Computed values

With r²SCAN+rVV10, we obtain for HfZnP in No. 156 a ΔHf of -0.9 eV atom⁻¹.

With r²SCAN+U, we obtain for Rb3LiMn2ScF11 in C2/m a ΔHf of -3.3 eV atom⁻¹.

With r²SCAN, we obtain for LiZnScN₂ in No. 156 a ΔHf of -1.1 eV atom⁻¹.

With r²SCAN, we obtain for LiBe4P3 in I-4m2 a ΔHf of -0.4 eV atom⁻¹.

Calculations on ScMoSbO6 in P-1 with r²SCAN yield a ΔHf of -2.4 eV atom⁻¹.

With r²SCAN+rVV10, we obtain for NaSbTe₂ in No. 166 a ΔHf of -0.5 eV atom⁻¹.

With r²SCAN, we obtain for La₂Ge₂VN₅ in No. 36 a ΔHf of -0.9 eV atom⁻¹.

With r²SCAN+rVV10, we obtain for Cu3SF in P213 a ΔHf of -0.6 eV atom⁻¹.

Calculations on CuNi₄Se₅ in No. 160 with r²SCAN+rVV10 yield a ΔHf of -0.3 eV atom⁻¹.

Calculations on Mn₂IrPd₂Zn in No. 123 with r²SCAN yield a ΔHf of -0.4 eV atom⁻¹.

In experiments on MgTi2O5 (Cmcm), the formation enthalpy is -2509 kJ/mol, or -3.251 eV/atom (298 K, NIST-JANAF thermochemical tables). Calculations on karrooite (magnesium dititanate) in No. 63 (nonmagnetic calculation) with r²SCAN+U yield a ΔHf of -3.3 eV atom⁻¹.

With r²SCAN+rVV10, we obtain for Bi in C2/m a ΔHf of 0.1 eV atom⁻¹.

With r²SCAN+rVV10, we obtain for Co₂FeRuS₅ in No. 12 a ΔHf of -0.4 eV atom⁻¹.

Calculations on MgRh₃Sb₄ in No. 164 (nonmagnetic calculation) with r²SCAN+rVV10 yield a ΔHf of -0.5 eV atom⁻¹.

Calculations on Mn3Co2Ge3 in P63/mcm with r²SCAN yield a ΔHf of -0.1 eV atom⁻¹.

With r²SCAN, we obtain for Pa₂GaAs in No. 63 a ΔHf of -0.7 eV atom⁻¹.

With r²SCAN+U, we obtain for CaCuO₂ in No. 141 a ΔHf of -2.0 eV atom⁻¹.

Calculations on La2Fe3Si4 in Cmcm (no spin) with r²SCAN yield a ΔHf of -0.5 eV atom⁻¹.

With r²SCAN+rVV10, we obtain for MgSO3·5H2O in P1 a ΔHf of -1.3 eV atom⁻¹.

Calculations on InZrSbO₆ in No. 150 with r²SCAN+rVV10 yield a ΔHf of -2.4 eV atom⁻¹.

Calculations on CaNi₃Se₄ in No. 12 with r²SCAN yield a ΔHf of -0.7 eV atom⁻¹.

With r²SCAN, we obtain for Co₆RhPd in No. 225 a ΔHf of 0.0 eV atom⁻¹.

With r²SCAN, we obtain for ScS2 in Pnma a ΔHf of -1.7 eV atom⁻¹.

With r²SCAN+rVV10, we obtain for YC₃N₅ in No. 59 a ΔHf of -0.4 eV atom⁻¹.